Computed values

Crystal	Symmetry	Case	Theory	Remark	Ionization potential [eV]	expt.
Pt3VS4Se4	-	atomically thin sheet	HLE17	doubtful	7.21	-
AlInSe3	R3m	atomically thin sheet, layer number N = 1	LDA+SOC	doubtful	6.25	-
LaYAsSb	R3m	(11-20) surface, 8.6 Å film	DFT-r2SCAN	-	3.79	-
Zr2TiGeO8	Cmmm	(100) surface, 9.9 Å film	TASK	-	7.78	-
VKCl6	F-43m	(110)-oriented surface, 13.6 Å thick layer	HISS	-	8.72	-
SiO2	-	(10-11) film, about 14 Å thick, with Se for the outermost O	DFT-HSE06	-	6.82	-
ordered Cd0.2Hg0.8S0.4Se0.6	Imm2	(100)-oriented surface, 6.4 Å thick layer	DFT-HSE06	-	5.93	-
La3NPBi	P21/m	(010)-oriented surface, 8.6 Å thick layer	DFT-PBEsol	-	3.05	-
CoAuF6	-	atomically thin sheet	LDA+U	-	8.60	-
In2GaAs3	C2221	(110) surface, 17.0 Å film	r2SCAN-L	-	4.74	-
ZnEuSbF	-	(100) surface slab, ~8 Å thick	DFT-PBEsol	-	2.91	-
ordered CdS0.4Se0.6	Imm2	(100)-oriented surface, 4.2 Å thick layer	DFT-r2SCAN	-	6.08	-
SnHf3S8	P2/m	atomically thin sheet, layer number N = 1	HISS	-	7.61	-
Ge4SeTe3	P2/c	(010) surface, 16.5 Å film	DFT-PBEsol	-	4.41	-
Ba2TiMnSe6	-	(10-10) film, about 12 Å thick	DFT-HSE06	not the ground state	4.31	-
ordered Sn0.25Si0.75	Imm2	(010)-oriented surface, H-passivated thin film, t = 19.8 Å	DFT-r2SCAN	-	4.38	-
Ge2SnF8	C2/m	sheet, 2 layers	vdW-DF3-opt2	-	7.31	-
HfBaP2	R-3m	(11-20)-oriented surface, 3.9 Å thick layer	DFT-PBEsol	-	3.89	-
AlHg2AgS4	I-42m	(100)-oriented surface, 8.6 Å thick layer	DFT-HSE06	-	6.92	-
α-Fe2O3	-	(11-20)-oriented surface, 9.4 Å thick layer	DFT-r2SCAN	-	5.91	Fe2O3 (hematite (alpha, corundum type), R-3c): ionisation energy = 6.6 eV (film, photoelectron spectroscopy)
CdCa2O3	Immm	(001)-oriented surface, 10.0 Å thick layer	DFT-HSE06	-	4.10	-
HgZnTe2	Pna21	(100) surface, 11.5 Å film	DFT-r2SCAN	-	5.28	-
Be2MgSe3	Cc	(010)-oriented surface, 11.5 Å thick layer	DFT (LDA)	-	6.04	-
TiO2	Pnma	(001)-oriented surface, 4.5 Å thick layer	HSEsol	-	7.43	TiO2 (P42/mnm): ionisation energy = 7.36 eV (single crystal, (001) face, photoelectron spectroscopy)
Al2Se3	P3m1	atomically thin sheet, thickness of 2 layers	r2SCAN+rVV10	doubtful	6.86	-
BaTeSe2	C2/c	(001)-oriented surface, 10.8 Å thick layer	DFT-PBEsol	-	4.80	-
MoHfO4	I41/amd	(110)-oriented surface, 5.3 Å thick layer	HISS	-	5.70	-
YLiS2	I41/amd	(001)-oriented surface, 11.0 Å thick layer	DFT-PBEsol	-	4.95	-
ZrAl2PbO6	P-3m1	(11-20)-oriented surface, 3.4 Å thick layer	DFT-PBEsol	-	5.17	-
Tl2KBr3	Immm	(010)-oriented surface, 13.1 Å thick layer	DFT-HSE06	-	5.99	-
PdRb2F3Cl	Amm2	(110)-oriented surface, 5.3 Å thick layer	HISS	-	6.85	-
InNaSi2O6 clinopyroxene	-	(001)-oriented surface, 7.7 Å thick layer	vdW-DF2	-	5.81	-